DFT results

When brownmillerite Sr2In2O5 (uniaxial strain ε = +1.6% along [100]) is calculated with DSH, the calculated minimum vertical band gap is 3.542 eV.
When Sc2HfCdC [P4/mmm] is calculated with DFT-r2SCAN, the mean atomic volume is 18 Å^3/atom.
When A15 V3Al is calculated with DFT-HSE06 (remark: doubtful), the E_f is -0.2 eV atom⁻¹.
When La3Ni2Au [P4/mmm] is calculated with BEEF-vdW, the mean atomic volume is 24 Å^3/atom.
We ran DFT-HSE06 on SrBi2O4 [C2/m] (at the lattice parameters of CaBi2O4) and found that its calculated electronic band gap is 2.7 eV.
When cubic BAs (at 12 gigapascals) is calculated with r2SCAN+D4, the ε_s is 9.
We ran BKS (force field) on SiO2 [Cc] (biaxially strained by +1.6% in the (010) plane) (remark: doubtful: it relaxed to a cell whose proportions differ from the given one's by over 8%) and found that its mean atomic volume is 15 Å^3/atom. In the lab, unstrained SiO2 (Cc) shows a volume of 14.74 Å³/atom (diffraction).
When NbAuAl [P-6m2] is calculated with rev-vdW-DF2, the frequency of the lowest Γ-point optical mode (negative values denote imaginary frequencies) is 95.48 1/cm.
When ordered Ba0.5Sr0.5Ni2 [Immm] is calculated with BEEF-vdW (remark: doubtful: the average over energy may be far from the value at the Fermi level itself, and can even change the other way), the mean density of states in a window of roughly ±0.2 eV centred on E_F is 1.451 states/eV per atom.
When YOH [R-3m] is calculated with DFT-PBEsol (remark: without LO-TO splitting), the maximum zone-center phonon frequency (no LO-TO splitting) is 1106 1/cm.
We ran optB88-vdW on B19 MoRh and found that its mean atomic volume is 15 Å^3/atom.
We ran r2SCAN+D4 on CsRbTl2Hg2S4 [P2] (remark: without LO-TO splitting) and found that its maximum zone-center phonon frequency (no LO-TO splitting) is 354 1/cm.
When NiCoS2 [P-4m2] (uniaxial strain ε = +1.5% along [100]) is calculated with r2SCAN+rVV10, the mean density of states in a window of roughly ±0.4 eV centred on E_F is 0.674 states/eV per atom, the frequency of the highest optical mode at Γ in the computed cell is 342.7 1/cm, the largest local magnetic moment (spin contribution) is 1.865 Bohr magnetons, the energy relative to the unstrained structure is 1.443 meV/atom and the uniaxial stress (+ tensile, − compressive) is 1.830 GPa.
We ran revTPSS on LiMgPdSn [F-43m] and found that its mean density of states in a window of roughly ±0.2 eV centred on E_F is 0.265 states/eV per atom and its mean magnitude of the group velocity on the Fermi surface is 9.894 10⁵ m/s.
We ran PBEsol+D3 on Na2CdSiSe2Te2 [C2] and found that its hole effective mass (harmonic mean over directions) is 0.974 m_e.
When Y10CuAu [I4/mmm] is calculated with PET-OMat-S (machine-learned potential), the isotropic shear modulus μ (Hill approximation) is 19.78 GPa, the Young's modulus (Voigt–Reuss–Hill average) is 51.15 GPa, the elastic constant C11 is 63.31 GPa, the elastic constant C12 is 30.28 GPa, the elastic constant C13 is 33.40 GPa and the elastic constant C33 is 51.08 GPa.
When beta-V2O5 (uniaxial strain ε = -1.2% along [100]) is calculated with HSE06+D3(BJ), the calculated electronic band gap is 3.0 eV. Experimentally, unstrained V2O5 (Pmmn) has a band gap of 2.2 eV (indirect).
We ran DFT-HSE06 on Cd3Pb2STe4 [R3m] and found that its conduction-band effective mass is 0.45 m_e.
We ran DFT-HSE06 on Mo3Ag [P2/m] and found that its frequency of the lowest Γ-point optical mode (negative values denote imaginary frequencies) is 56.91 1/cm.
We ran HSE12+SOC on HfZrSnTe6 [P3m1] and found that its mean density of states in a window of roughly ±0.2 eV centred on E_F is 0.105 states/eV per atom.
We ran PET-MAD-S 1.6 (machine-learned potential) on K2HgSnSe4 [I-42m] (+3% (001) biaxial strain, out-of-plane dimension fixed) and found that its energy relative to the unstrained structure is 7.219 meV/atom and its direction-averaged in-plane stress σ_ip (positive for tension) is 1.256 GPa.
When alpha-ZnP2 (uniaxial strain ε = -1.5% along [001]) is calculated with r2SCAN+D3(BJ), the mean clamped-ion dielectric constant is 9.040 and the mean long-wavelength refractive index is 3.007. In the lab, unstrained ZnP2 (P41212) shows a refractive index of 3.115 (single crystal, at 632.8 nm, along c, 293 K).
When Ba2La4S5O3 [Cm] is calculated with DFT-r2SCAN, the mean atomic volume is 27 Å^3/atom.
When Pb2HgSn2S5 [R-3m] is calculated with DFT-PBEsol, the mean atomic volume is 24 Å^3/atom.